Calculated properties

HSEsol run on Re2C (space group P6_3/mmc) finished: bulk modulus K = 467 GPa; vs measured: bulk modulus = 375 GPa (single crystal, single-crystal XRD under compression)
revPBE+D3 run on YbAs (space group Fm-3m) finished: bulk modulus K = 65 GPa; vs measured: bulk modulus = 85 GPa (295 K, synchrotron powder X-ray diffraction under pressure)